Se3V2 (P21/m) by DFT-LDA → D(E) averaged from about 0.4 eV below to about 0.4 eV above EF 0.768 states/eV per atom
VAlFe2 (F222) by GGA-PBEsol (remark: doubtful) → D(E) averaged from about 0.4 eV below to about 0.4 eV above EF 0.947 states/eV per atom, spin polarization P close to the Fermi level -32.48 %, highest spin moment of any atom 1.308 μB, mixing enthalpy with respect to I4/mmm VAl3 and I4/mmm VFe3 -79.55 meV per atom
ScPt2 (Fddd), Zn substituting for Pt (next to 6 Pt and 6 Sc), 1 in 16 by GGA-PBEsol → D(E) averaged from about 0.4 eV below to about 0.4 eV above EF 0.272 states/eV per atom
ScPd6Sb (P4/mmm), Ge substituting for Sb, 1 in 4 by GGA-PBEsol → D(E) averaged from about 0.4 eV below to about 0.4 eV above EF 0.435 states/eV per atom
L12 AuCu3 (Pm-3m), Cd substituting for Cu, 1 in 24 by DFT-LDA (remark: doubtful) → D(E) averaged from about 0.4 eV below to about 0.4 eV above EF 0.277 states/eV per atom
MnSi2Zr6 (P31m) by DFT-LDA → D(E) averaged from about 0.4 eV below to about 0.4 eV above EF 1.075 states/eV per atom
SbSc2Se (P-6m2) by HSE → D(E) averaged from about 0.4 eV below to about 0.4 eV above EF 0.365 states/eV per atom
Ni12Si7Zr2 (P-3), point defect Sb_Si (6-fold site), 1 out of 14 by HSEsol → D(E) averaged from about 0.4 eV below to about 0.4 eV above EF 0.351 states/eV per atom
MnNi3SeTe3 (R3m) by optB86b-vdW → D(E) averaged from about 0.4 eV below to about 0.4 eV above EF 0.681 states/eV per atom
La3Al2 (P4/mbm) by r2SCAN+SOC → D(E) averaged from about 0.4 eV below to about 0.4 eV above EF 1.123 states/eV per atom
Ca3Cu2Mn2Sb4 (P-3m1) by r²SCAN → D(E) averaged from about 0.4 eV below to about 0.4 eV above EF 0.201 states/eV per atom, highest spin moment of any atom 4.081 μB
Cu4Ti3 (I4/mmm) by optPBE-vdW → D(E) averaged from about 0.4 eV below to about 0.4 eV above EF 0.587 states/eV per atom, spin polarization P close to the Fermi level 2.28 %, highest spin moment of any atom 0.297 μB; vs measured: ordered moment = 0.17 μB (single crystal, for Ti, 5 K, single-crystal neutron diffraction)
Mn5Si3-type Zr5Si3 (P63/mcm), Au substituting for Zr (8-fold site), 1 in 20 by HSE → D(E) averaged from about 0.4 eV below to about 0.4 eV above EF 0.408 states/eV per atom
Hf3Zr2Ge3 (P63/mcm), As substituting for Ge, 1 in 12 by GGA-PBEsol → D(E) averaged from about 0.4 eV below to about 0.4 eV above EF 0.525 states/eV per atom
D0c AlPt3, point defect Ru_Al, 1 out of 8 by TM → D(E) averaged from about 0.4 eV below to about 0.4 eV above EF 0.672 states/eV per atom, spin polarization P close to the Fermi level 5.61 %, total spin magnetic moment of the cell 3.741 μB, highest spin moment of any atom 1.939 μB
Ta2NbIn2S6 (C2), P substituting for S, 1 in 18 by r²SCAN → D(E) averaged from about 0.4 eV below to about 0.4 eV above EF 0.322 states/eV per atom
Sc3Ni4Ge2Si2 (Immm) by MGGAC → D(E) averaged from about 0.4 eV below to about 0.4 eV above EF 0.472 states/eV per atom
PtSSe3Ta (P3m1), neutral point defect H_i, supercell of 24 atoms by r2SCAN+D3(BJ) → D(E) averaged from about 0.4 eV below to about 0.4 eV above EF 0.307 states/eV per atom
AlGeNi4 (Pmc21) by vdW-DF-cx → D(E) averaged from about 0.4 eV below to about 0.4 eV above EF 0.521 states/eV per atom
B6HfTa4 (P2/m) by r²SCAN → D(E) averaged from about 0.4 eV below to about 0.4 eV above EF 0.172 states/eV per atom
Ge3Hf5 (P63/mcm), point defect Ta_Hf (15-fold site), 1 out of 20 by rev-vdW-DF2 → D(E) averaged from about 0.4 eV below to about 0.4 eV above EF 0.523 states/eV per atom
Co3Ni5 (Cmmm) by r²SCAN → D(E) averaged from about 0.4 eV below to about 0.4 eV above EF 0.905 states/eV per atom, spin polarization P close to the Fermi level -70.83 %, isotropic shear modulus μ (Hill approximation) 76.76 GPa, Young's modulus (Voigt–Reuss–Hill average) 206.2 GPa, highest spin moment of any atom 2.010 μB, νH 0.343
DyPtSb (F-43m) by SCAN+rVV10 → D(E) averaged from about 0.4 eV below to about 0.4 eV above EF 1.455 states/eV per atom, spin polarization P close to the Fermi level -91.66 %, highest spin moment of any atom 4.822 μB
MoReS3Te (Pm), neutral point defect Li_i, supercell of 24 atoms by v2-sregTM → D(E) averaged from about 0.4 eV below to about 0.4 eV above EF 0.406 states/eV per atom
δ-Al3Pd2, point defect Pb_Pd, doped with 8.33% lead by r²SCAN → D(E) averaged from about 0.4 eV below to about 0.4 eV above EF 0.195 states/eV per atom
B2 RuTi (Pm-3m), point defect Sc_Ru, doped with 25% scandium by r²SCAN → D(E) averaged from about 0.4 eV below to about 0.4 eV above EF 0.909 states/eV per atom
V3P (Pm-3n), Cl substituting for P, 1 in 8 by HISS → D(E) averaged from about 0.4 eV below to about 0.4 eV above EF 0.285 states/eV per atom
NbMo3Se6Te2 (P1), Br substituting for Te (next to 1 Mo and 2 Nb), 1 in 4 by HSE12s (remark: doubtful: the average over energy may be far from the value at the Fermi level itself, and can even change the other way) → D(E) averaged from about 0.4 eV below to about 0.4 eV above EF 0.151 states/eV per atom
AlPt2Y (R-3m) by GGA-PBEsol → D(E) averaged from about 0.4 eV below to about 0.4 eV above EF 0.462 states/eV per atom
Al4AsGa4N7 (Cm) by r2SCAN-L → D(E) averaged from about 0.4 eV below to about 0.4 eV above EF 0.035 states/eV per atom
LuPd2Sc (Immm) by GGA-PBEsol → D(E) averaged from about 0.4 eV below to about 0.4 eV above EF 0.638 states/eV per atom
NbNiV (Amm2), point defect Ta_V (site 1 of 3), 1 out of 12 by BEEF-vdW → D(E) averaged from about 0.4 eV below to about 0.4 eV above EF 1.166 states/eV per atom